Calculated properties

Compound & Symmetry & Case & Theory & Calculated bandgap energy [eV] & experiment \\
\hline
Ba$_{2}$Ag$_{2}$SeTeCl$_{2}$ & #99 & - & HISS+SOC & 2.5 & - \\
Rh$_{4}$Bi$_{4}$Se$_{3}$S & #146 & +1.6% strain along [11$\bar{2}$0], no Poisson relaxation & HISS+SOC & 0.7 & - \\
LiMoOsAl & #216 & - & WC & 0.0 & - \\
pyrite-type ruthenium disulfide & - & under 9 GPa & TASK & 1.0 & RuS2 (Pa-3) at ambient pressure: band gap = 1.4 eV \\
ilmenite-type zinc metatitanate & #148 & biaxially strained by +2.4% in the (0001) plane, cell otherwise fixed & DFT (r2SCAN) & 3.4 & unstrained ZnTiO3 (R-3): band gap = 3.06 eV \\
I8BrCl3 & P1 & -1.5% biaxial strain in the (100) plane & mTASK & 2.1 & - \\
TaTiMoRh & P4mm & - & HSEsol & 0.0 & - \\
PbCd5S6 & R3 & - & PBE0 & 2.5 & - \\
Ti$_{3}$Ga & #223 & - & HISS & 0.0 & - \\
Y$_{4}$Te$_{3}$ & #166 & - & DFT (PBEsol) & 0.0 & - \\
tetragonal perovskite SRO & #140 & ε_[001] = -2%, uniaxial & hybrid DFT (HSE06) & 0.0 & unstrained SrRuO3 (Pnma): band gap = 0 eV (a metal, no gap) \\
ordered In$_{0.5}$Al$_{0.5}$Sb & #160 & at the lattice parameters of InGaSb$_{2}$ & DFT (r2SCAN) & 0.8 & - \\
silver aluminate (AgAlO$_{2}$) & #194 & +2.25% strain along [1$\bar{1}$00], no Poisson relaxation & OFR2 & 1.6 & unstrained AgAlO2 (orthorhombic β, Pna21): band gap = 2.95 eV \\
NaTlS & #156 & - & hybrid DFT (HSE06) & 2.2 & - \\
In$_{2}$GaAlP$_{4}$ & #156 & - & hybrid DFT (HSE06) & 1.6 & Al0.25Ga0.25In0.5P (alloy, F-43m): band gap = 2.25 eV (disordered alloy, at direct-indirect crossover composition) \\
Y2PdAg & P4/mmm & -2% biaxial strain in the (110) plane & optB88-vdW & 0.0 & - \\
W$_{2}$Co$_{3}$Al & #65 & biaxially strained by -2.4% in the (001) plane & hybrid DFT (HSE06) & 0.0 & - \\
cotunnite-type SrH2 & Pnma & - & WC & 3.0 & - \\
fcc ruthenium & - & - & HSEsol & 0.0 & Ru (hexagonal, P63/mmc): band gap = 0 eV (a metal, no gap) \\
YSc$_{2}$AlN$_{4}$ & #166 & under 3 GPa & hybrid DFT (HSE06) & 1.1 & - \\
CdSe & R3m & - & hybrid DFT (HSE06) & 1.5 & CdSe (phase not stated): band gap = 1.73 eV (bulk (large) crystals) \\
ScRhAu$_{2}$ & #123 & - & HISS & 0.0 & - \\
Zn$_{4}$SeS$_{2}$Te & #82 & - & DFT (PBEsol) & 1.4 & - \\
MoRuRhSi & #139 & - & hybrid DFT (HSE06) & 0.0 & - \\
ZrTiAs & #139 & under 5 GPa & PBEsol+DMFT & 0.0 & - \\
ZnTl$_{2}$ & #140 & at the lattice parameters of ZnIn$_{2}$ & DFT (PBEsol) & 0.0 & - \\
1T-hafnium disulfide & - & biaxially strained by +0.5% in the (0001) plane & HSE06+D3(BJ) & 1.6 & unstrained HfS2 (P-3m1): band gap = 1.96 eV (indirect) \\
IrRhAl$_{2}$ & #225 & - & HISS & 0.0 & - \\
HfZrSi$_{2}$O$_{8}$ & #82 & biaxially strained by +2.4% in the (001) plane, cell otherwise fixed & AM05 & 4.0 & - \\
tin sesquioxide (Sn$_{2}$O$_{3}$) & #14 & biaxially strained by -2.25% in the (001) plane, cell otherwise fixed & MS0 & 1.5 & - \\
Y2Se3 & P-3m1 & - & evGW@r2SCAN & 2.4 & - \\
SnGe & F-43m & - & hybrid DFT (HSE06) & 0.0 & - \\